GGA-PBEsol run on HfZrSi₂O₈ [I4̄m2, tetragonal], at 12 GPa (remark: without LO-TO splitting) finished: highest optical phonon frequency at Γ = 1067 1/cm; vs measured: HfZrSi2O8 (alloy, I41/amd) at ambient pressure: highest zone-centre phonon = 1014 cm⁻¹ (Raman spectroscopy)
MACE-MPA-0 (machine-learned potential) run on Al₂TaNbO₈ [P2, monoclinic] (remark: without LO-TO splitting) finished: highest optical phonon frequency at Γ = 797 1/cm